C22H14N2O2S (C2/c, monoclinic), (100) in-plane biaxial strain of +0.8%; r²SCAN+D3(BJ); volume 10.4 Å³/atom; vs observed: unstrained C22H14N2O2S (C2/c): volume = 10.67 Å³/atom (293 K, diffraction)